Computed values

* Co₃Ga₂Al₂ (R3̄m, #166), (0001) face, slab thickness = 12.8 Å: DFT (r2SCAN) avg. NN distance rNN 2.415 angstrom, film thickness (nucleus to nucleus) 11.25 angstrom, min. internuclear distance 2.393 angstrom
* Ga6AsSb5 (R3), neutral Ga vacancy (site 2 of 4), 24-atom cell: DFT-PBEsol theoretical E_LUMO − E_HOMO 0.000 eV
* Ga4Al4P7As (P1), neutral H interstitial, 32-atom cell, from the pure elements: SevenNet-0 (machine-learned potential) formation energy E_f 0.63 eV
* AsSe₂ (C2/m, #12), two-dimensional crystal, 3-layer stack: rVV10 cleavage energy 0.43 J/m²
* Cs₂HOCl, (010)-oriented slab, slab thickness of about 9 Å, indexed in the ordered cell, Cs atoms nearest the surface replaced with Rb: DFT (r2SCAN) electron affinity χ 0.97 eV
* LaZr₂Ir₂ (I4/mmm, #139), (100) face, slab thickness = 6.8 Å: DFT-PBEsol density of states N(E) averaged over approximately EF ± 0.2 eV 1.167 states/eV per atom
* Co₄Pt₅Ni₄ (I4/m, #87): DFT-PBEsol volume per atom 12.4 Å³/atom
* La₂PtN₂ (I4/mmm, #139): HSE12+SOC theoretical band gap Eg 0.19 eV
* HfS₃ (P2₁/m, #11), iridium at the hafnium position, 25% Ir doping: GW (G₀W₀@HSE06) theoretical E_LUMO − E_HOMO 1.260 eV
* TiSn₃S₆Se₂ (P3̄m1, #164), neutral vacant sulfur site (site 1 of 3), relative to the pure elements, supercell of 36 atoms: optB88-vdW (remark: doubtful: it includes the strain energy of another functional's geometry) formation energy E_f 1.28 eV
* Na₂Be₅Zn₃P₆ (Cm, #8): MACE-MPA-0 (machine-learned potential) volume per atom 16.2 Å³/atom
* ThCo₉Si₂ (I4₁/amd, #141), neutral vacant silicon site, calculated in a cell of 24 atoms: DFT (r2SCAN) density of states N(E) averaged over approximately EF ± 0.4 eV 0.911 states/eV per atom, spin polarization P close to the Fermi level -51.01 %, maximum atom-resolved spin moment 1.798 Bohr magnetons
* PtPd₂Au (C2/m, #12): PET-OMat-S (machine-learned potential) bulk modulus K 175 GPa
* BaLaAu4 (P6/mmm), (11-20) surface, 4.8 Å film: r2SCAN+SOC workfunction 3.89 eV
* HgZnSe2 (I-42d): AM05 theoretical E_LUMO − E_HOMO 0.016 eV
* Y₂ScCu₃ (P4/mmm, #123): SG4 (remark: doubtful: it includes the strain energy of another functional's geometry) formation energy -0.21 eV/atom
* Sr₃Pt₄Ge₂ (C2/m, #12), (001) face, slab thickness = 8.5 Å: HSEsol workfunction 3.71 eV
* In₅N₂As₂Sb (Cm, #8), neutral vacant nitrogen site (site 1 of 2), relative to the pure elements, supercell of 30 atoms: DFT (r2SCAN) (remark: doubtful: it includes the strain energy of another functional's geometry) formation energy E_f 0.97 eV
* LaAu7Zn5 (C2), neutral O interstitial, 26-atom cell, from the pure elements: hybrid DFT (HSE06) (remark: doubtful: it includes the strain energy of another functional's geometry) formation energy E_f -1.40 eV
* UPt₃ (P6₃/mmc, #194), (0001) face, slab thickness = 5.0 Å: DFT (r2SCAN) workfunction 4.34 eV
* double perovskite Ba₂EuSbO₆: DFT-PBEsol unit-cell parameter a 8.477 angstrom [experiment: a = 8.489 Å (diffraction)]
* Cr₂TiO₄ (C2/c, #15), neutral vacant titanium site, calculated in a cell of 28 atoms: DFT-PBEsol total magnetization of the cell 0.000 Bohr magnetons, maximum atom-resolved spin moment 2.762 Bohr magnetons
* Al₂PAs (Pmn2₁, #31): PET-OMAD-S (machine-learned potential) volume per atom 21.6 Å³/atom
* NiPd7Al8 (R3): DFT (r2SCAN) density of states N(E) averaged over approximately EF ± 0.4 eV 0.286 states/eV per atom, enthalpy of mixing ΔH_mix from the P213 end members PdAl and NiAl 11.68 meV/atom